Computed values

cubic LaCrO3, on the lattice of LaVO3
functional: MS2
maximum spin magnetic moment on a single atom: 2.666 μB
experiment: unstrained LaCrO3 (perovskite, Pnma): ordered moment 2.8 μB (for Cr)

MgMnOS in Cm, monoclinic, +3.6% uniaxial strain along [100]
functional: r2SCAN meta-GGA
maximum spin magnetic moment on a single atom: 4.309 μB

V9GaGeSi in Pmm2, orthorhombic
functional: DFT (PBE)
maximum spin magnetic moment on a single atom: 0.140 μB

rubidium iron zirconium fluoride (Rb2Fe3ZrF12) in C2/m, monoclinic
functional: PBE+U
maximum spin magnetic moment on a single atom: 3.780 μB

manganese aluminum boride (Mn3AlB2) in P63/mmc, hexagonal
functional: DFT (PBE)
maximum spin magnetic moment on a single atom: 1.960 μB

3C-BaRuO3
functional: DFT (PBE)
remark: doubtful
maximum spin magnetic moment on a single atom: 1.478 μB

ReAu2Cl6 in R-3
functional: r2SCAN+rVV10
remark: not the ground state
maximum spin magnetic moment on a single atom: 2.419 μB

yttrium nickel gallium germanide (YNiGa3Ge) in I4mm, tetragonal
functional: DFT (PBE)
maximum spin magnetic moment on a single atom: 0.000 μB

lithium nickel tungsten oxide (Li2NiW2O8) in P-1, triclinic
functional: DFT (PBEsol)
maximum spin magnetic moment on a single atom: 1.520 μB
experiment: ordered moment 1.8 μB (for Ni, at 1.5 K, by neutron diffraction, on a powder)

manganese nickel fluoride (Mn3NiF8) in P2/m, monoclinic
functional: DFT (PBEsol)
maximum spin magnetic moment on a single atom: 4.109 μB

cobalt zinc oxide (Co11ZnO16) in P-4m2, tetragonal
functional: r2SCAN meta-GGA
maximum spin magnetic moment on a single atom: 2.570 μB

potassium zinc vanadium fluoride (KZnVF7) in Cmcm, orthorhombic
functional: r2SCAN meta-GGA
maximum spin magnetic moment on a single atom: 1.000 μB

rhenium manganese oxide (ReMn2O6) in P42/mnm, tetragonal
functional: PBE+U
maximum spin magnetic moment on a single atom: 4.210 μB

RbVCl3 in P63/mmc
functional: DFT (PBEsol)
maximum spin magnetic moment on a single atom: 2.491 μB
experiment: ordered moment 2.31 μB (for V, extrapolated to 0 K, by neutron scattering)

magnesium manganese chromium oxide (MgMn7Cr4O16) in C2, monoclinic
functional: r2SCAN meta-GGA
maximum spin magnetic moment on a single atom: 4.460 μB

ordered EuS0.5Te0.5 in P4/mmm, tetragonal, +1% uniaxial strain along [001]
functional: DFT (PBEsol)
maximum spin magnetic moment on a single atom: 7.052 μB

GdVO4 in I41/amd
functional: PBE+U
maximum spin magnetic moment on a single atom: 6.840 μB

cobalt zinc oxide (CoZn5O6) in Cm, monoclinic
functional: DFT (PBE)
remark: not the ground state
maximum spin magnetic moment on a single atom: 2.358 μB

titanium vanadium oxide (Ti3VO8) in Cmmm, orthorhombic, started as Cmmm (form 1)
functional: DFT (PBEsol)
maximum spin magnetic moment on a single atom: 0.657 μB

niobium cobalt boride (NbCoB2) in Pnma, orthorhombic
functional: DFT (PBE)
maximum spin magnetic moment on a single atom: 0.000 μB

CePdGa6 intermetallic in P4/mmm, tetragonal
functional: WC
maximum spin magnetic moment on a single atom: 0.673 μB

HfTi2VO8 in Pm, +1.6% uniaxial strain along [100]
functional: DFT (PBEsol)
maximum spin magnetic moment on a single atom: 0.734 μB
strain energy: 1.209 meV atom⁻¹
uniaxial stress (tension positive): 2.298 GPa

CaHgFeF6 in P-31c
functional: PBE+U
maximum spin magnetic moment on a single atom: 4.420 μB

Ge2V2Te5 in P-3m1, trigonal, P-3m1 order with 43% unlike pairs
functional: HSEsol
maximum spin magnetic moment on a single atom: 2.495 μB